Simulation summary

Cu4In3Bi (space group Pmm2) by DFT-HSE06 → average DOS within approximately ±0.4 eV of the Fermi level 0.326 states/eV per atom
KBr3 (space group P-1), (010) surface, 12.3 Å film by mTASK → valence band maximum below the vacuum level 6.2 eV
Ag4TeSe5 (space group I4/m) by BEEF-vdW → reflectance (589 nm) 56.21 %, n at 589 nm 2.912, extinction coefficient at 589 nm 3.361, n at 193 nm 1.102, extinction coefficient at 193 nm 1.405
YNi2Zn (space group Pmma), (001) face, film thickness 13.0 Å by r2SCAN+rVV10 → γ_surf 1.2 J/m2
sanguite (KCuCl3) (space group P21/c), (010) face, film thickness 13.7 Å by PBEsol+D3(BJ) (remark: not the ground state; doubtful) → γ_surf 0.5 J/m2
TiTa2NbMo4 (space group R-3m), neutral Nb vacancy, 32-atom cell by DFT-HSE06 → average DOS within approximately ±0.4 eV of the Fermi level 0.747 states/eV per atom
As3SeS2Cl3 (space group R3) by rVV10 → bulk modulus B0 33 GPa
AuAg2InSn (space group Fmm2) by PET-OMat-S (machine-learned potential) → V/N 22 Å³/atom
La3YO6 (space group P-6m2), V_O^0, 30-atom supercell, referenced to the pure elements by r2SCAN+D3(BJ) (remark: doubtful: it includes the strain energy of another functional's geometry) → defect formation enthalpy ΔHf 6.2 eV
Ti3Mo2Pt (space group P4/mmm), (110) surface, 4.4 Å film by HISS (remark: doubtful: it includes the strain energy of another functional's geometry) → γ_surf 2.5 J/m2
ScNi (space group Pm-3m) by DFT-r2SCAN → V/N 16 Å³/atom; vs experiment: volume 15.94 Å³/atom (diffraction)
Ta2NbVN4 (space group Pmm2) by DFT (LDA) → average DOS within approximately ±0.4 eV of the Fermi level 0.154 states/eV per atom